Q: What does HSE give for NiAsO3 [P1]?
A: The calculated band gap is 4.18 eV.

Q: What does a Pourbaix diagram (r²SCAN, with tabulated energies of ions and oxides) give for rhombohedral hafnium tantalum carbide HfTaC₂ [R3̄m, rhombohedral] (pH: 7)?
A: The driving force to decompose in water at pH 7 and 0 V is 1.86 eV per atom, the share of its atoms other than O and H that dissolve or leave as gas at pH 7 and 0 V is 50 % and the volume of the solids with oxygen that it turns into at pH 7 and 0 V, over its own is 1.6.

Task: estimate the r²SCAN result for monoclinic intermetallic Mn₃Cu [C2/m, monoclinic].
Answer: largest atomic moment 3.75 μB, magnetisation 0.00 T, size of the spin polarisation at Fermi level 0.00 % and lead of parallel spins over the best other order -202 meV per magnetic atom

Task: estimate the r²SCAN result for SrIr2O6 [P-31m] (remark: the magnetic order is undecided).
Answer: net moment 0.00 μB per atom

Q: What does r²SCAN+rVV10 give for tetragonal Zn₄TeSe₃ [I4̄2m, tetragonal]?
A: The shear modulus is 28 GPa and the Young's modulus is 74 GPa.

Task: estimate the r²SCAN+rVV10 result for tetragonal Ba₄In₂Te₂Se₅ [P4/mbm, tetragonal].
Answer: density 5.65 g/cm³, energy above competing phases -13 meV/atom and cohesive energy 4.24 eV/atom

Task: estimate the HSE result for triclinic VCd₇Si₈As₄P₁₂ [P1, triclinic].
Answer: energy of formation -0.26 eV per atom

Task: estimate the GGA-PBEsol result for rhombohedral copper nickel sulfide CuNiS₂ [R3m, rhombohedral].
Answer: energy of formation -0.30 eV per atom

Task: estimate the r²SCAN+rVV10 result for hexagonal GeSb4Te7 [P-3m1] (no spin).
Answer: shear modulus 22.7 GPa and Young's modulus 55.6 GPa

Task: estimate the r²SCAN+rVV10 result for Ca5Au2Sb [I4/mcm].
Answer: density 5.23 g/cm³, energy above competing phases 26 meV/atom, cohesive energy 3.51 eV/atom and states at Fermi level 0.49 per eV per atom

Q: What does r²SCAN+rVV10 give for cubic In₁₆As₁₅N [I4̄3m, cubic]?
A: The density is 5.69 g/cm³, the energy above competing phases is 28 meV/atom and the cohesive energy is 3.23 eV/atom.

Q: What does HSE give for Ba7SnW8N24 [P1]?
A: The volume is 16.9 Å³ per atom.

Task: estimate the r²SCAN+U result for monoclinic calcium tantalum molybdenum oxide Ca₂TaMoO₆ [P2₁/m, monoclinic].
Answer: largest atomic moment 1.62 μB, magnetisation 0.00 T and lead of parallel spins over the best other order -53 meV per magnetic atom

Task: estimate the r²SCAN+rVV10 result for a (102)-oriented tetragonal ErZnAsO surface [P4/nmm, tetragonal].
Answer: surface energy 0.96 J/m²

Task: estimate the r²SCAN result for orthorhombic diarsenic pentaselenide [Fdd2, orthorhombic].
Answer: volume 33.3 Å³ per atom

Q: What does r²SCAN give for trigonal zinc hydride Zn₁₆H [P3m1, trigonal] (nonmagnetic calculation)?
A: The energy of formation is 0.06 eV per atom.